Computed values

With r2SCAN+rVV10, we obtain for the (110) surface plane of Ta2Co2GaSb (I-42d, #122) (NSP calculation) a surface energy of 2.73 J/m².
Calculations on Gd3Lu4ScH8O8 (P1, #1) with r2SCAN meta-GGA yield an energy of formation of -2.38 eV per atom.
With r2SCAN meta-GGA, we obtain for La4In2O4Te3 (I4/mmm, #139) a density of 6.27 g/cm³, an energy above competing phases of 56 meV/atom and a cohesive energy of 5.53 eV/atom.
Calculations on Zr5CuHg4 (P4/n, #85) with r2SCAN meta-GGA yield a theoretical band gap of 0.00 eV.
With HSE06 hybrid DFT, we obtain for BaFe2(P2O7)2 (P-1) a volume of 13.7 Å³ per atom. Experiment gives BaFe2(P2O7)2 (P-1) a volume of 13.36 Å³/atom (295 K, diffraction).
With a learned potential, on a structure that the potential relaxed and DFT didn't, we obtain for Be7C2N2 (P-4m2) a volume by a learned potential, on a structure that it relaxed and DFT didn't of 6.72 Å³ per atom, a formation energy by a learned potential, on a structure that it relaxed and DFT didn't of -0.701 eV per atom and an energy above rivals by a learned potential, on a structure that it relaxed and DFT didn't of 48 meV per atom.
With r2SCAN meta-GGA, we obtain for KY2Pt6 (P-3m1) a net moment of 0.00 μB per atom.
Calculations on the (001) surface of NaTaN2 (Pmmn) with r2SCAN+rVV10 yield a surface energy of 0.85 J/m².
With r2SCAN meta-GGA, we obtain for L12 TaRh3 an energy of formation of -0.65 eV per atom.
Calculations on CuHgBe2AlTe5 (C222, #21) with r2SCAN meta-GGA yield an energy of formation of -0.36 eV per atom.
With r2SCAN+rVV10, we obtain for ZnCrO4 (Cmcm, #63) a density of 4.29 g/cm³, an energy above competing phases of -58 meV/atom and a cohesive energy of 4.61 eV/atom.
Calculations on Ca3YSc8O16 (Pm, #6) with r2SCAN meta-GGA yield a density of 4.17 g/cm³, an energy above competing phases of 15 meV/atom, a cohesive energy of 6.82 eV/atom and a states at Fermi level of 0.10 per eV per atom.